{"formula": "YRe2SiC", "sg": "Cmcm, #63", "xc": "r²SCAN", "volume [Å³ per atom]": 15.5}
{"formula": "SiP2", "sg": "Pnnm, #58", "observed": "SiP2 (phase not stated): band gap 2.0 eV", "xc": "r²SCAN", "computed band gap [eV]": 0.00}
{"formula": "AlGe3Si6", "sg": "I-4m2, #119", "xc": "r²SCAN, at 300 K with vibrations", "phonon-corrected volume V at 300 K from the r2SCAN meta-GGA [Å³ per atom]": 21.43}
{"formula": "Sr2PtAs", "sg": "Fm-3m, #225", "xc": "r²SCAN", "width of the transparency window above the lowest plasmon [eV]": 0.00, "hyperbolic window width ΔE [eV]": 0.00, "CIE 1976 a,b chroma": 14, "L*": 67, "a* (+ red, − green)": -11, "colour coordinate b*": -8}
{"formula": "xenotime-type LuAsO4", "observed": "volume 12.53 Å³/atom (diffraction)", "xc": "r²SCAN", "volume [Å³ per atom]": 12.7}
{"formula": "1T-NbTe2", "xc": "vdW-DF3-opt2", "magnetic moment per atom [Bohr magnetons per atom]": 0.00}
{"formula": "YbMg4S5", "sg": "R-3m", "xc": "r²SCAN", "volume [Å³ per atom]": 18.5}
{"formula": "L12 Pt3In", "sg": "Pm-3m", "xc": "r²SCAN", "hyperbolic window width ΔE [eV]": 0.00, "CIE 1976 a,b chroma": 8, "L*": 86, "a* (+ red, − green)": -5, "colour coordinate b*": 7, "lowest principal plasma energy [eV]": 4.97}
{"formula": "rock-salt ScBi", "sg": "Fm-3m, #225", "xc": "r²SCAN", "magnetic moment per atom [Bohr magnetons per atom]": 0.00}
{"formula": "Sb5Te4", "sg": "P-3m1, #164", "xc": "r²SCAN", "volume [Å³ per atom]": 32.3}
{"formula": "Cu7Al16", "sg": "Fm-3m, #225", "xc": "r²SCAN", "density [g/cm3]": 3.91, "cohesive energy [eV atom⁻¹]": 3.83, "total DOS at the Fermi energy [per eV per atom]": 0.271}
{"formula": "Ca2MgN2", "sg": "Cmc21", "xc": "r²SCAN+rVV10", "heat of formation [eV atom⁻¹]": -0.96}
{"formula": "BaHg2Sb2", "sg": "I4/mmm, #139", "xc": "PBEsol", "magnetic moment per atom [Bohr magnetons per atom]": 0.00}
{"formula": "Ca3UO6", "sg": "R-3, #148", "xc": "HSE06", "computed direct gap E_g^dir [eV]": 4.16}
{"formula": "Ba2GeI6", "sg": "P31m, #157", "xc": "r²SCAN", "clamped-ion permittivity ε_∞ computed with the r2SCAN functional": 4.90}
{"formula": "KH2SI", "sg": "Pmma, #51", "xc": "r²SCAN+rVV10", "density [g/cm3]": 2.26, "E_compound − E_competing phases [meV per atom]": 37}